Simulation summary

## ordered Mg0.6Zn0.4S0.4Te0.6 [#44]
DFT-PBEsol results
calculated band-gap energy: 1.40 eV

## Zn6Pd2Pt [#12], under biaxial strain of -2.25% in the (001) plane, other dimensions fixed
r2SCAN+SOC results
calculated band-gap energy: 0.00 eV

## CoNi2Al3 [P4/mmm]
r2SCAN+SOC results
calculated band-gap energy: 0.00 eV

## MnCoCdSi [P4mm], +1.2% biaxial strain in the (100) plane
DFT-PBEsol results
calculated band-gap energy: 0.00 eV

## BaSiN2 [#122]
DFT-HSE06 results
calculated band-gap energy: 3.32 eV
measured: BaSiN2 (Cmce): band gap 4.1 eV (powder, diffuse reflectance)

## IrMo2WO8 [#10]
LAK results
calculated band-gap energy: 0.00 eV

## Pt4FePd3 [#123], same cell size and shape as Mn3FePt4
HISS results
calculated band-gap energy: 0.00 eV

## MgPb2Se3 [#71], +2% equibiaxial strain in (001)
DFT-HSE06 results
calculated band-gap energy: 1.23 eV

## Ru2CeAs2 [#139]
DFT-HSE06 results
calculated band-gap energy: 0.00 eV

## MnCo2Fe3 [#164]
DFT-PBEsol results
calculated band-gap energy: 0.00 eV

## inverse Heusler CoFe2Ge, uniaxial strain ∥ [001]: +2%, transverse dimensions constant
PBEsol+DMFT results
calculated band-gap energy: 0.00 eV

## Eu4Sb2O [I4/mmm], +0.8% biaxial strain in the (001) plane
DFT-HSE06 results
calculated band-gap energy: 0.00 eV

## CuSr2PAs [#36]
DFT-HSE06 results
calculated band-gap energy: 0.00 eV

## zinc monoxide [#216]
LMBJ results
calculated band-gap energy: 2.65 eV
measured: band gap 3.27 eV (zinc blende)

## Nb3TiSe8 [#164]
HSE06+D3(BJ) results
calculated band-gap energy: 0.00 eV

## Pt12WMg3 [#123]
DFT (LDA) results
calculated band-gap energy: 0.00 eV